Simulation summary

Calculations on the (001) surface of Cu2HfSSe2 in C2/m (19.9 Å film) with PBEsol yield a valence band maximum below the vacuum level of 4.46 eV.

Calculations on a two-dimensional crystal of CdISb in P21/m, no. 11 (1 monolayer) with LDA yield a valence band maximum below the vacuum level of 5.16 eV.

Calculations on the (11-20) surface of MgBeZnTe3 in P3m1 (10.6 Å film) with r2SCAN yield a valence band maximum below the vacuum level of 5.64 eV.

Calculations on an As_O center (1-fold site) in a sheet of ZrW2O8 (zirconium tungstate) (sublattice concentration 1/24) with HSE06 (remark: doubtful) yield a valence band maximum below the vacuum level of 7.11 eV.

With HISS, we obtain for the BiO4Y (001) surface in P2/c, no. 13 (8.2 Å thick layer) a valence band maximum below the vacuum level of 9.04 eV.

Calculations on the CdO3Sr2 (10-10) surface in P-3m1, no. 164 (15.4 Å thick layer) with LDA (remark: doubtful: the cells may differ in a second way, such as a distortion that only some of them made, so their differences needn't come from the stated change) yield a valence band maximum below the vacuum level of 3.94 eV.

With HSE06, we obtain for the α-BaCu2Se2 (001) surface (21.3 Å thick layer) a valence band maximum below the vacuum level of 3.43 eV.

Calculations on a two-dimensional crystal of Cl2HTl in P21/m, no. 11 (number of layers: 2) with HSE06 yield a valence band maximum below the vacuum level of 7.32 eV.

Calculations on the (100) surface of BeAg2SnS4 in I-42m (5.2 Å film) with PBEsol yield a valence band maximum below the vacuum level of 5.45 eV.

Calculations on the (010) surface of RuSbAs in P21/c (16.1 Å film) with r2SCAN yield a valence band maximum below the vacuum level of 5.01 eV.

Calculations on the ordered InP0.5As0.25Sb0.25 (11-20) surface in P3m1, no. 156 (10.7 Å thick layer) with vdW-DF2 yield a valence band maximum below the vacuum level of 5.13 eV.

With PBEsol, we obtain for the Pb3S5Sn2 (010) surface in C2/m, no. 12 (8.2 Å thick layer) a valence band maximum below the vacuum level of 4.36 eV.

With rev-vdW-DF2, we obtain for the CaS3Sn2 (110) surface in I4/mmm, no. 139 (5.7 Å thick layer) a valence band maximum below the vacuum level of 4.47 eV.

Calculations on a two-dimensional crystal of ZrSe2 (zirconium diselenide) in R-3m, no. 166 (number of layers: 4) with N12-SX yield a valence band maximum below the vacuum level of 6.01 eV. When ZrSe2 (P-3m1) is measured, the ionisation energy is 6.12 eV (single crystal, (001) face, photoemission).

Calculations on the GeHfN2O (010) surface in Cc, no. 9 (9.3 Å thick layer) with SG4 (remark: doubtful: the cells may differ in a second way, such as a distortion that only some of them made, so their differences needn't come from the stated change) yield a valence band maximum below the vacuum level of 4.32 eV.

With HSE06+D3(BJ), we obtain for a two-dimensional crystal of ReS4W in P-1, no. 2 (number of layers: 2) a valence band maximum below the vacuum level of 6.12 eV.

Calculations on the AuI7Pb2 (100) surface in P-1, no. 2 (4.3 Å thick layer) with HSE06 yield a valence band maximum below the vacuum level of 6.60 eV.

With r2SCAN+D3(BJ), we obtain for the ordered In0.4Al0.6N (100) surface in C2, no. 5 (7.3 Å thick layer) a valence band maximum below the vacuum level of 4.11 eV.

With r2SCAN, we obtain for the (001) surface of PbO2 (lead dioxide) in Pnma, no. 62 (11.3 Å thick layer) a valence band maximum below the vacuum level of 7.92 eV.

Calculations on a two-dimensional crystal of IO2Ta in Cmcm, no. 63 (number of layers: 2) with TASK yield a valence band maximum below the vacuum level of 5.84 eV.

With r2SCAN, we obtain for the (11-20) surface of KAsF6 (potassium hexafluoroarsenate) in R-3m, no. 166 (11.2 Å thick layer) a valence band maximum below the vacuum level of 10.00 eV.

Calculations on the ordered Sn0.5Ge0.5 (10-10) surface in P63mc, no. 186 (H-capped slab of thickness 15.0 Å) with PBEsol yield a valence band maximum below the vacuum level of 4.36 eV.

Calculations on the IrNiO6Sr2 (100) surface in I4/m, no. 87 (10.9 Å thick layer) with HSE06 yield a valence band maximum below the vacuum level of 5.12 eV.

With LDA, we obtain for a slab model of the (11-20) surface of ordered K0.5Na0.5GeAs (thickness of about 8 Å, with substitution of the outermost Na by In) a valence band maximum below the vacuum level of 3.39 eV.